Simulation summary

* orthorhombic LiH2SeI (Pmma): DD-RSH-CAM calculated max. energy gap near EF 5.343 eV, calculated E_LUMO − E_HOMO 5.343 eV
* chalcopyrite ZnSnAs2 (I-42d): r²SCAN50 calculated max. energy gap near EF 3.018 eV, calculated E_LUMO − E_HOMO 3.018 eV; vs expt.: band gap 0.73 eV
* monoclinic ordered In0.5Ga0.5N (Cm), Zn substituting for In (site 2 of 4), 1 of 8 replaced: HSE06 (remark: doubtful: the run may have ended in a false, metastable or unconverged electronic or spin state) calculated max. energy gap near EF 1.464 eV, calculated E_LUMO − E_HOMO 0.000 eV; vs expt.: In0.5Ga0.5N (alloy, wurtzite, P63mc): band gap 1.75 eV (film, 295 K, optical absorption)
* rhombohedral Cd3Sn3WO12 (R3): HSE06 calculated max. energy gap near EF 3.062 eV, calculated E_LUMO − E_HOMO 3.062 eV
* 2H-barium nickelate: mBJ calculated max. energy gap near EF 2.777 eV, calculated E_LUMO − E_HOMO 2.777 eV
* monoclinic LuTaO4 (lutetium tantalate) (P2/c), S substituting for O (4-fold site), 1 of 16 replaced: HSE06 calculated max. energy gap near EF 4.959 eV, calculated E_LUMO − E_HOMO 4.959 eV
* monoclinic InGa7Se4S4 (Pm), As substituting for Se (site 3 of 4), 1 of 8 replaced: HSE06+D3(BJ) calculated max. energy gap near EF 1.606 eV, calculated E_LUMO − E_HOMO 0.000 eV
* monoclinic Cu2ZnSiS2Te2 (C2): HSE06 calculated max. energy gap near EF 1.817 eV, calculated E_LUMO − E_HOMO 1.817 eV
* β-Y2Si2O7 (C2/m), Ge substituting for O (site 3 of 3), 7.14% Ge: HSE06 calculated max. energy gap near EF 2.421 eV, calculated E_LUMO − E_HOMO 2.421 eV
* tetragonal BaTiO3 (P4mm): AK13 calculated max. energy gap near EF 2.276 eV, calculated E_LUMO − E_HOMO 2.276 eV; vs expt.: band gap 3.3 eV (perovskite, approximate)
* beta-silver aluminum oxide, Ga substituting for Al, 1 of 8 replaced: optB88-vdW calculated max. energy gap near EF 0.847 eV, calculated E_LUMO − E_HOMO 0.847 eV; vs expt.: undoped AgAlO2 (orthorhombic β, Pna21): band gap 2.95 eV
* triclinic MgCd3Hg2Te6 (P1), P substituting for Te (site 1 of 6), 1 of 12 replaced: HSE06 calculated max. energy gap near EF 0.958 eV, calculated E_LUMO − E_HOMO 0.000 eV